According to AM05, K4H3I (Pm-3m) has a hole mass (harmonic mean over directions) of 4.308 m_e, a shear modulus (Hill average) of 7.47 GPa, a Young's modulus (Hill average) of 18.43 GPa, a highest zone-centre vibration of the computed cell of 415.1 cm⁻¹, a Poisson's ratio (Hill average) of 0.233 and a longitudinal speed of sound in a polycrystal of 3.463 km/s.
According to PBEsol+D3(BJ), L12 InAg₃ has a mean Fermi velocity of 12.66 10⁵ m/s.
At the GGA-PBEsol level, RuAl (P-6m2) shows a volume of 13.7 Å³/atom. As measured, RuAl (Pm-3m) has a volume of 13.39 Å³/atom (diffraction).
At the GGA-PBEsol level, Mo3Ni (Pm-3m) shows a density of states within about 0.2 eV of the Fermi level of 0.811 states/eV per atom, a mean Fermi velocity of 5.371 10⁵ m/s, a shear modulus (Hill average) of 86.12 GPa, a Young's modulus (Hill average) of 232.9 GPa, an elastic constant C11 of 313.4 GPa and an elastic constant C12 of 237.5 GPa.
At the PET-OMAD-S (machine-learned potential) level, AlB2-type ScB₂ (at 10 GPa) shows a bulk modulus of 210 GPa. In the lab, ScB2 (P6/mmm) shows a bulk modulus of 196 GPa (powder, high-pressure X-ray diffraction).
According to GGA-PBEsol, TiS (P4/nmm) has an elastic constant C13 of 76.99 GPa, an elastic constant C33 of 94.73 GPa, an elastic constant C44 of 38.33 GPa, a Drude plasma energy (mean over directions) of 5.232 eV, a Drude plasma energy (in the basal plane) of 6.245 eV and a Drude plasma energy (along c) of 2.031 eV.
At the GGA-PBEsol level, half-Heusler PdScSb (at 6 GPa) shows a lattice constant a of 6.194 Å, a density of 7.635 g/cm³, a mean distance to the nearest neighbour of 2.682 Å, a shortest distance from Sc to its first shell of neighbours of 2.682 Å, a longest distance from Sc to its first shell of neighbours of 2.682 Å and a change in volume of -4.691 %.
According to r²SCAN, Al3PAs2 (I-4m2) (on the lattice of Al3PSb2) has a calculated band gap of 1.61 eV.